First-principles data

PBE predicts that hexagonal Sc2SeTe2 (P-6m2) (biaxial ε∥ = +2%, (0001) plane) has an out-of-plane strain normal to (0001) of -0.371 %.
PBE+U gives orthorhombic CrI2O7 (Cmcm) a largest atomic spin magnetic moment of 2.410 μ_B.
PBEsol predicts that spinel CoNi2S4 (Fd-3m) has an electronic density of states near the Fermi level (within about 0.4 eV) of 0.507 states/eV per atom.
PBE0 gives tetragonal Ba2AlTaO6 (P4/mmm) a calculated direct band gap of 3.354 eV.
B3LYP predicts that tetragonal Au5HCl4 (I4/mmm) (pressurized to 4.5 GPa) has a calculated band gap of 1.41 eV.
PBE gives PdPt (P-3m1) an electronic density of states near the Fermi level (within about 0.2 eV) of 2.090 states/eV per atom, an average Fermi velocity of 2.722 10⁵ m/s, an intraband plasma frequency ωp (isotropic average) of 6.547 eV, an intraband plasma frequency ωp (E ∥ ab) of 6.865 eV, a ħω_p,c of 5.862 eV and a directionally averaged resistivity–mean free path product of 4.469 10⁻¹⁶ Ω m².
PET-OMat-S (machine-learned potential) predicts that monoclinic Au3CuSn4 (P2/m) (+3% axial strain in the [001] direction) has a volume of 23.0 A^3/atom.
PBE gives orthorhombic Co2Ge (Pnma) (-2.25% axial strain in the [100] direction) an electronic density of states near the Fermi level (within about 0.4 eV) of 1.020 states/eV per atom, an electron spin polarization in an energy window around EF of -27.03 %, a largest atomic spin magnetic moment of 0.757 μ_B, an E_strain of 4.331 meV/atom and a σ (uniaxial, tension positive) of -5.409 GPa.
PBE+D3(BJ) predicts that hexagonal WMoS2Se2 (P-6m2) (biaxial ε∥ = +1%, (0001) plane) has an out-of-plane strain normal to (0001) of -0.352 %.
CHGNet 0.3.0+D3(BJ) (machine-learned potential) predicts that defect chalcopyrite HgGa2Se4 (+1.5% axial strain in the [001] direction) has an E_strain of 0.372 meV/atom and a σ (uniaxial, tension positive) of 0.322 GPa.
SevenNet-0+D3(BJ) (machine-learned potential) gives monoclinic ordered Hf0.5Zr0.5Cl4 (P2) a lowest optical phonon frequency at Γ (imaginary shown as negative) of 37.00 cm-1.
r²SCAN predicts that hexagonal CaCdGe (P-62m) has a cell parameter a of 7.316 Å, a c of 4.475 Å, a ρ_calc of 5.407 g/cm³ and a mean NN distance of 2.885 Å. As measured, CaCdGe (P-62m) has a = 7.306, c = 4.479 Å (hexagonal P-62m, powder XRD).
r2SCAN+rVV10 gives orthorhombic AlB5P6 (Amm2) a ΔHf of 0.06 eV atom⁻¹.
r²SCAN gives monoclinic Zr2TiPtSi4 (Pm) a cell parameter a of 5.246 Å, a b-axis lattice constant of 3.807 Å, a c of 6.500 Å, a ρ_calc of 6.922 g/cm³, a mean NN distance of 2.536 Å and a lattice angle β of the conventional cell of 96.47 deg.
r²SCAN predicts that monoclinic Ir2Ni6GeSi7 (Pm) (biaxial ε∥ = +1%, (001) plane) has an electronic density of states near the Fermi level (within about 0.4 eV) of 0.254 states/eV per atom, an E_strain of 2.386 meV/atom and a half-trace of the in-plane stress tensor (compression negative) of 2.971 GPa.
PBE predicts that goethite (HFeO2) (Pnma) has a cell parameter a of 10.02 Å, a b-axis lattice constant of 3.016 Å, a c of 4.655 Å, a ρ_calc of 4.196 g/cm³, a mean NN distance of 1.434 Å and a d_min(H–first shell) of 0.990 Å. Experiment gives HFeO2 (Pnma) a = 9.951, b = 3.018, c = 4.598 Å (273 K, diffraction, on the paper's own axes) and a density of 4.3 g/cm³ (goethite (α)).
PBEsol gives NbSiC2 (P3m1) a volume of 12.1 A^3/atom.
PBE+U predicts that BaMnWSnO6 (F-43m) has a net spin moment of 0.50 Bohr magnetons per atom.
PBEsol predicts that orthorhombic GeSi11 (Pmm2) (+3% [010] uniaxial strain, lateral dimensions fixed) has a calculated band gap of 0.23 eV.
revPBE gives rhombohedral Mn2ZrTiO6 (R3) ((0001) biaxial strain, ε∥ = +1.5%, ε⊥ = 0) a net spin moment of 0.00 Bohr magnetons per atom.
PBE gives AsTaO4 (Cmmm) a volume of 12.4 A^3/atom.
vdW-DF-C09 gives hexagonal TiS (P63/mmc) (+3% axial strain in the [11-20] direction) a volume of 14.7 A^3/atom. Experiment gives unstrained TiS (P63/mmc) a volume of 15.18 Å³/atom (diffraction).
GLLB-SC gives a freestanding sheet of Sb2STe2 (ε_biax = +2.4% in plane) an average electron effective mass of 0.18 mₑ.
rev-vdW-DF2 predicts that beta-ZrNCl (biaxial ε∥ = -3%, (0001) plane) has a volume of 16.7 A^3/atom. In experiments on unstrained ZrNCl (R-3m), the volume is 17.29 Å³/atom (diffraction).